{"formula": "rhombohedral CSbO3", "sg": "R-3m", "xc": "rVV10", "calculated E_g^dir [eV]": 1.581}
{"formula": "orthorhombic aluminum titanate", "sg": "Cmcm", "case": "cell parameters taken from Sc2TiO5", "xc": "HISS", "calculated E_g^dir [eV]": 5.279}
{"formula": "hexagonal CdZn2S3", "sg": "P6_3mc", "xc": "GLLB-SC", "calculated E_g^dir [eV]": 2.845}
{"formula": "GaAl3N3P", "sg": "Amm2", "case": "at 10 GPa", "xc": "HSE06", "calculated E_g^dir [eV]": 0.341}
{"formula": "orthorhombic ScAl2N3", "sg": "Imm2", "xc": "HSE06", "calculated E_g^dir [eV]": 3.732}
{"formula": "rhombohedral TlGeI3", "sg": "R-3", "xc": "HISS", "calculated E_g^dir [eV]": 3.616, "hole eff. mass (directional harmonic avg.) [m_0]": 0.669, "elastic stiffness coefficient c11 [GPa]": 7.18, "elastic stiffness coefficient c12 [GPa]": 5.91, "elastic stiffness coefficient c13 [GPa]": 5.07, "elastic stiffness coefficient c33 [GPa]": 9.48}
{"formula": "tetragonal AgScSe2", "sg": "I-42d", "xc": "MS2", "calculated E_g^dir [eV]": 2.163}
{"formula": "tetragonal Mg2AgInSe4", "sg": "I-42m", "xc": "HSE06", "calculated E_g^dir [eV]": 2.180}
{"formula": "trigonal BaTeWO6", "sg": "P3", "xc": "MS0", "calculated E_g^dir [eV]": 3.325}
{"formula": "monoclinic GaAlS3", "sg": "Cc", "xc": "SOGGA11-X", "calculated E_g^dir [eV]": 5.287}
{"formula": "orthorhombic In3AlP4", "sg": "Pmm2", "xc": "r2SCAN", "calculated E_g^dir [eV]": 1.572, "experiment": "In3AlP4 (alloy, P63mc): band gap = 2.05 eV (nanostructure, 300 K, cathodoluminescence)"}
{"formula": "orthorhombic MgHg2Te3", "sg": "Imm2", "case": "under an applied pressure of 6 GPa", "xc": "LDA", "calculated E_g^dir [eV]": 0.513}
{"formula": "trigonal KCu3SSe", "sg": "P3m1", "xc": "HSE06", "calculated E_g^dir [eV]": 2.713, "hole eff. mass (directional harmonic avg.) [m_0]": 0.699, "VRH shear modulus G [GPa]": 8.41, "VRH-averaged elastic modulus E [GPa]": 21.22, "elastic stiffness coefficient c11 [GPa]": 31.30, "elastic stiffness coefficient c12 [GPa]": 11.64}
{"formula": "monoclinic In2Ga2S5Se", "sg": "C2", "case": "uniaxially strained by -1.5% along [100]", "xc": "r2SCAN", "calculated E_g^dir [eV]": 0.683}
{"formula": "cubic Cs2AgIrCl6", "sg": "Fm-3m", "xc": "r2SCAN", "calculated E_g^dir [eV]": 1.018}
{"formula": "c-boron nitride", "case": "+3.6% uniaxial deformation along [111], cell otherwise fixed", "xc": "PBEsol", "calculated E_g^dir [eV]": 7.668, "experiment": "BN (hexagonal (layered), P63/mmc): smallest direct gap = 6.42 eV (film, 300 K, photocurrent excitation spectroscopy)"}
{"formula": "MgZnHg4Se4Te2", "sg": "Cm", "case": "at 2 GPa", "xc": "HSE06", "calculated E_g^dir [eV]": 0.804}
{"formula": "MgZn3S2Te2", "sg": "C2", "case": "+0.8% uniaxial strain along [100]", "xc": "GLLB-SC", "calculated E_g^dir [eV]": 2.800}
{"formula": "orthorhombic RbKPdBr4", "sg": "Pmmm", "case": "under an applied pressure of 3 GPa", "xc": "HSE06", "calculated E_g^dir [eV]": 2.470}
{"formula": "rhombohedral GeBi2Se4", "sg": "R-3m", "case": "under an applied pressure of 1.5 GPa", "xc": "HSE06", "calculated E_g^dir [eV]": 0.679}
{"formula": "rhombohedral Ra2AsI", "sg": "R-3m", "case": "uniaxially strained by -3% along [11-20]", "xc": "DD-r2SCANH", "calculated E_g^dir [eV]": 2.325}
{"formula": "rhombohedral In2Ga2S3Se", "sg": "R3m", "xc": "optB88-vdW", "calculated E_g^dir [eV]": 0.490}
{"formula": "Mg3ZnO4", "sg": "Pmmm", "case": "-1.2% biaxial strain in the (001) plane", "xc": "r2SCANh", "calculated E_g^dir [eV]": 5.375}
{"formula": "triclinic sodium disulfide", "sg": "P-1", "xc": "HSE06", "calculated E_g^dir [eV]": 2.902}
{"formula": "SrMgO2", "sg": "P4/nmm", "xc": "HSE06", "calculated E_g^dir [eV]": 5.012}
{"formula": "tetragonal FrRbK2OBr2", "sg": "I4mm", "xc": "HSE06", "calculated E_g^dir [eV]": 2.157, "hole eff. mass (directional harmonic avg.) [m_0]": 1.835}
{"formula": "LiGeTaO5", "sg": "C2/c", "xc": "DSH+SOC", "calculated E_g^dir [eV]": 6.696}
{"formula": "rhombohedral NaPt2Se3", "sg": "R-3m", "xc": "evGW0@r2SCAN", "calculated E_g^dir [eV]": 1.575}
{"formula": "orthorhombic RbSe", "sg": "Immm", "xc": "LDA", "calculated E_g^dir [eV]": 1.192}
{"formula": "Sr4Au2AsP", "sg": "P2/m", "xc": "LDA", "calculated E_g^dir [eV]": 0.317}
{"formula": "trigonal cadmium chloride", "sg": "P-3m1", "xc": "DD-RSH-CAM", "calculated E_g^dir [eV]": 6.420, "experiment": "CdCl2 (R-3m): band gap = 6.4 eV (single crystal, near-normal-incidence reflectance)"}
{"formula": "orthorhombic Cs2Cu2SSe", "sg": "Amm2", "xc": "HSE06", "calculated E_g^dir [eV]": 2.682}